Computed values

DFT (r2SCAN) predicts that the (11-26) surface of MnFe6Co [R-3m] has a work function of 4.0 eV.
r²SCAN+rVV10 gives a (010)-oriented surface of BiInHf2Ti4O16 [P2/c] a semilocal ionisation energy of 8.00 eV and a semilocal electron affinity of 6.04 eV.
DFT (r2SCAN) predicts that Th2Tc3CoSi4 [Ibam] has a shear modulus of 67 GPa and a Young's modulus of 176 GPa.
DFT (r2SCAN) gives Ta6MoN7 [P31] a magnetic moment of 0.0 μB per atom.
r²SCAN+rVV10 predicts that K2TaNCl4 [P4mm] has a volume of 25 Å³ per atom.
r²SCAN+rVV10 predicts that Cs2Y10Ta2O21 [P21/m] has a magnetic moment of 0.0 μB per atom.
DFT (r2SCAN) predicts that a (10-11)-oriented surface of Ba23HgSb8(BO3)8 [P3m1] has a surface energy of 0.7 J/m².
r²SCAN+U predicts that manganese orthoarsenate (Mn3(AsO4)2) [P21/c] has a volume of 13 Å³ per atom. In the lab, Mn3(AsO4)2 (P21/c) shows a volume of 13.09 Å³/atom (296 K, diffraction).